DFT results

* Y₁₃HfGe₇Se₇ (No. 146): hybrid DFT (HSE06) density 5.79 g/cc, signed distance to the hull of all other phases (positive above) 39 meV/atom
* NaSn₂As₂ (No. 166): DFT (r2SCAN) V/N 26 A^3/atom; vs experimental value: volume 25.55 Å³/atom (diffraction)
* Lu₁₇Ga₁₈HfO₅₃N (No. 156): DFT (r2SCAN) density 8.20 g/cc, signed distance to the hull of all other phases (positive above) 26 meV/atom, cohesive energy 6.09 eV atom⁻¹
* Y7Ir16AsO48 (Cm): DFT (r2SCAN) shear modulus 59 GPa, tensile modulus 157 GPa
* Cd₂TeO₅ (No. 63): hybrid DFT (HSE06) computed smallest valence-to-conduction band separation at the same k-point 2.40 eV, computed electronic band gap Eg with SOC included 2.40 eV, density 6.21 g/cc, signed distance to the hull of all other phases (positive above) 35 meV/atom
* PbCu₄Au₃O₁₂ (No. 3): DFT (r2SCAN) density 8.62 g/cc, signed distance to the hull of all other phases (positive above) 73 meV/atom, cohesive energy 3.61 eV atom⁻¹, density of states at the Fermi energy 0.13 per eV per atom
* BaTa18Mo16As4 (P4/mmm): r2SCAN+rVV10 surface energy for the energetically favored orientation and termination 0.87 J/m², Φ (lowest-energy face, lowest-energy termination) 2.01 eV
* SrSO4 (P21/c), face: (1 1 0): a search for surface states (r2SCAN) computed combined extension of occupied and unoccupied surface states into the gap 0.51 eV, computed band gap narrowing due to occupied surface states 0.26 eV, computed intrusion of empty surface bands into the bulk gap 0.24 eV
* AgScTe₂ (01-11) surface (No. 156): r2SCAN+rVV10 surface energy γ 0.4 J/m²
* CaFe₃O(PO₄)₃ (No. 11): r2SCAN+U density 3.52 g/cc, signed distance to the hull of all other phases (positive above) -8 meV/atom
* CsY10O10 (I4/mmm): r2SCAN+rVV10 surface energy for the energetically favored orientation and termination 0.15 J/m², Φ (lowest-energy face, lowest-energy termination) 1.93 eV
* Nb₂O₅ (No. 84): BEEF-vdW density 4.53 g/cc, signed distance to the hull of all other phases (positive above) 82 meV/atom; vs experimental value: Nb2O5 (phase not stated): density 4.55 g/cm³
* Ti₃Cr₂Ge₃ (No. 193): DFT (r2SCAN) density 6.40 g/cc, signed distance to the hull of all other phases (positive above) 30 meV/atom, cohesive energy 4.56 eV atom⁻¹, density of states at the Fermi energy 0.87 per eV per atom
* LiSi₈As₃ (001) surface (No. 11): DFT (r2SCAN) (remark: on (001), O next to Li, H to As and Li) r2SCAN E_act for H₂O_ads dissociation 0.56 eV, ETS for H₂O dissociation in r2SCAN -0.51 eV
* Y₅Sb₄ (No. 64): DFT (r2SCAN) density 6.06 g/cc, signed distance to the hull of all other phases (positive above) 45 meV/atom, cohesive energy 4.64 eV atom⁻¹, density of states at the Fermi energy 0.57 per eV per atom
* CsHf₃ZrN₅ (No. 160): r2SCAN+rVV10 formation energy -1.7 eV atom⁻¹